DFT results

| Compound | Symmetry | Functional | Volume [Å³ per atom] | lab value |
|---|---|---|---|---|
| trigonal AgGaP₂S₆ | P-31c | r2SCAN+rVV10 | 20 | - |
| hexagonal AuCsTe | P6₃/mmc | r2SCAN+rVV10 | 36 | AuCsTe (Pmma): volume = 39.55 Å³/atom (diffraction) |
| monoclinic HMn₂O₄ | Pc | r2SCAN+U | 9 | - |
| rhombohedral Mg₃O₈P₂ | R-3m | DFT-r2SCAN | 10 | Mg3O8P2 (P21/c): volume = 10.99 Å³/atom (diffraction) |